[DFT-HSE06] BaWO₃F₂ [No. 4] (remark: without LO-TO splitting): highest zone-center phonon = 994 cm-1
[DFT-HSE06] PbTi₃O₇ [No. 166] (remark: without LO-TO splitting): highest zone-center phonon = 836 cm-1
[r²SCAN+U] CoTiTa2O8 [Cmmm] (remark: without LO-TO splitting): highest zone-center phonon = 842 cm-1
[DFT-PBEsol] Hf7SnO16 [I-4m2] (remark: without LO-TO splitting): highest zone-center phonon = 725 cm-1
[DFT-r2SCAN] TmY7Ac8O24 [P-1] (remark: without LO-TO splitting): highest zone-center phonon = 615 cm-1
[r²SCANh] Na₃Ca₄(N₃)₃F₈ [No. 12] (remark: without LO-TO splitting): highest zone-center phonon = 2213 cm-1
[DFT-r2SCAN] ReAlSi [I4mm] (remark: without LO-TO splitting): highest zone-center phonon = 481 cm-1
[r²SCAN0] Ba₂Hg(BO₃)₂ [No. 61] (remark: without LO-TO splitting): highest zone-center phonon = 1438 cm-1
[HSEsol] Lu₂MgAu₂Se₅ [No. 156] (remark: without LO-TO splitting): highest zone-center phonon = 306 cm-1
[DFT-HSE06] rutile-type silica (remark: without LO-TO splitting): highest zone-center phonon = 965 cm-1 [measured: highest zone-centre phonon = 966.2 cm⁻¹ (Raman)]
[DFT-HSE06] CsAl₂TaO₆ [No. 88] (remark: without LO-TO splitting): highest zone-center phonon = 1018 cm-1
[DFT-r2SCAN] AlF₃ (aluminium fluoride) [No. 227] (remark: without LO-TO splitting): highest zone-center phonon = 649 cm-1
[DFT-r2SCAN] KBaTiNbO₆ [No. 6] (remark: without LO-TO splitting): highest zone-center phonon = 838 cm-1
[r²SCAN+rVV10] Na₃SbSeS₃ [No. 161] (remark: without LO-TO splitting): highest zone-center phonon = 392 cm-1
[r²SCANh] Cu2SnSiS4 [P3121] (remark: without LO-TO splitting): highest zone-center phonon = 536 cm-1
[PBE0] SrCa₅O₆ [No. 12] (remark: without LO-TO splitting): highest zone-center phonon = 482 cm-1